MACE-MPA-0 (machine-learned potential) gives NbNiAl$_{2}$ [#139] (remark: doubtful: it relaxed to a cell whose proportions differ from the given one's by over 8%) an atomic volume of 14.1 Å³ per atom.
r²SCAN predicts that CuCdSn$_{2}$O$_{4}$ [#38] has a largest local spin magnetic moment μ$_{spin}$ of 0.586 μB.
MACE-MPA-0 (machine-learned potential) gives calcium tellurate (CaTeO$_{4}$) [#180] an atomic volume of 19.0 Å³ per atom. Experiment gives CaTeO4 (Pna21) a volume of 16.87 Å³/atom (293 K, diffraction).
GGA-PBE gives ZnHfO$_{3}$ [#161] (remark: doubtful) a directional harmonic mean hole mass ⟨1/m$_{h}$*⟩⁻¹ of 2.381 mₑ.
GW (G₀W₀@PBE) gives boron monophosphide (BP) [#216] (constrained to the BAs lattice) a calculated smallest valence-to-conduction band gap at the same k-point of 4.130 eV. As measured, BP (F-43m) has a smallest direct gap of 4.25 eV (film, photo- and electroreflectance).
GGA-PBE predicts that Pt2Mo-type VNi2 [Immm] has a distance from Ni to its farthest first-shell neighbor of 2.554 Å.
GGA-PBE gives CsLiTe$_{2}$ [#194] an atomic volume of 41.6 Å³ per atom.
MACE-MPA-0 (machine-learned potential) predicts that MnCoPdNi [#25] ((001) biaxial strain, ε = -3%) has an atomic volume of 12.5 Å³ per atom.